PET-OMat-S (machine-learned potential) gives VYNaO$_{4}$ (space group I4mm) (remark: without LO-TO splitting) a highest-frequency Γ mode without LO–TO splitting of 676 cm-1.
optB86b-vdW predicts that CdAs (space group P6$_{3}$/mmc) (remark: doubtful: it includes the strain energy of another functional's geometry) has an E − E(Pbca) of 216.1 meV per atom.
GGA-PBE predicts that Fe$_{3}$Mo$_{5}$Zr$_{4}$ (space group C2/m) (-1% uniaxial strain along [010]) has a distance from Fe to its farthest first-shell neighbor of 2.642 Å and an average transverse strain of 0.354 %.
MEAM (force field) predicts that Al (space group Fm-3m) (-3.6% biaxial strain in the (110) plane) has a volume of 16.1 Å³/atom. Experimentally, unstrained Al (Fm-3m) has a volume of 16.41 Å³/atom (diffraction).
PET-OMat-S (machine-learned potential) predicts that Mg3Hg3S5Se (space group P3m1) (remark: without LO-TO splitting) has a highest-frequency Γ mode without LO–TO splitting of 354 cm-1.
HSE predicts that SnSi$_{7}$ (space group Cm) (remark: doubtful: the step to a band edge, which was taken from another method's bands, may not hold here) has a calculated minimum direct energy gap of 1.070 eV.
GLLB-SC gives Sn$_{2}$KRbO$_{3}$ (space group R$\bar{3}$m) (+1% biaxial strain in the (0001) plane, other dimensions held) a calculated minimum direct energy gap of 2.331 eV.
SCAN gives Nb$_{3}$TaP$_{4}$ (space group Pmm2) (+2.4% biaxial strain in the (010) plane, other dimensions held) (remark: doubtful: the k-mesh, or the interpolation on it, may be too coarse) a N(E) within ~0.2 eV of E$_{F}$ of 0.126 states/eV per atom.
PET-OMat-S (machine-learned potential) predicts that YGa2Al3N6 (space group Cm) has a frequency of the lowest Γ-point optical mode (negative values denote imaginary frequencies) of 100.8 cm-1.
B3LYP predicts that Hf2TiSnO8 (space group Immm) has a calculated E$_{gap}$ of 3.81 eV.
r2SCAN+rVV10 gives ZnSn3O4 (space group P4mm) a hole conductivity effective mass (directional harmonic mean) of 0.823 m_0.
SCAN predicts that HfTiGe2Si2 (space group C2) (+0.8% uniaxial strain along [001]) has a N(E) within ~0.2 eV of E$_{F}$ of 0.331 states/eV per atom.
r²SCAN gives cubic antiperovskite GaNi$_{3}$N a N(E) within ~0.2 eV of E$_{F}$ of 0.319 states/eV per atom.
GGA-PBE gives GaScN$_{2}$ (space group P4/mmm) (on the lattice of ScInN2) (remark: doubtful) a N(E) within ~0.2 eV of E$_{F}$ of 0.078 states/eV per atom.
revPBE predicts that Sn$_{3}$SiO$_{8}$ (space group Cmmm) (remark: doubtful: it includes the strain energy of another functional's geometry) has an E$_{f}$ of -1.64 eV atom⁻¹.
GGA-PBEsol gives Al$_{10}$Cu$_{2}$Co$_{2}$Ir (space group P4mm) a volume of 15.6 Å³/atom.